First-principles data

1. Fe (Fm-3m): GGA-PBEsol (remark: doubtful) magnetization M 0.4 μ_B/atom [experiment: Fe (bcc, Im-3m): saturation moment per atom = 2.2 μB]
2. WTiCGe (#160): PET-MAD-S 1.6 (machine-learned potential) formation enthalpy -0.4 eV/atom
3. BaGe (#63), under uniaxial strain of +2% in the [100] direction: PBE+D3(BJ) density of states within about 0.2 eV of the Fermi energy 0.316 states/eV per atom, ⟨vF⟩ 3.782 10⁵ m/s
4. Sn3Sb4 (#176), under 3 GPa: HSE calculated band gap Eg 0.0 eV
5. Si4GeC3 (#215), under uniaxial strain of +1% in the [111] direction: r²SCAN atomic volume 13 Å³ per atom
6. rock-salt VC, under 5 GPa: GGA-PBEsol density of states within about 0.2 eV of the Fermi energy 0.529 states/eV per atom, ⟨vF⟩ 4.897 10⁵ m/s
7. MgCd2Se3 (#156), ordered, space group P3m1, 17% unlike pairs: SevenNet-l3i5 (machine-learned potential) atomic volume 29 Å³ per atom
8. Sn2CSi5 (#35), under uniaxial strain of -3% in the [100] direction: GGA-PBEsol a-axis lattice constant 7.317 Å, b 7.771 Å, unit cell dimension c 5.632 Å, density ρ 4.043 g cm⁻³, mean nearest-neighbour distance 2.185 Å, shortest C–neighbor distance in the first coordination shell 1.955 Å
9. BaPb2As2O8 (#1), +1% (010) biaxial strain: GLLB-SC mh* (harmonic average over directions) 1.850 m0
10. CsCuO (#63): GGA-PBE calculated band gap Eg 1.2 eV
11. CsNbF6 (#148), uniaxially strained by -1.5% along [0001], zero transverse strain: GGA-PBEsol (remark: without LO-TO splitting) ω_max(Γ) 657 cm-1
12. wurtzite BP (P63mc): PBE0 calculated Eg (direct) 4.389 eV [experiment: BP (F-43m): smallest direct gap = 4.25 eV (film, photo- and electroreflectance)]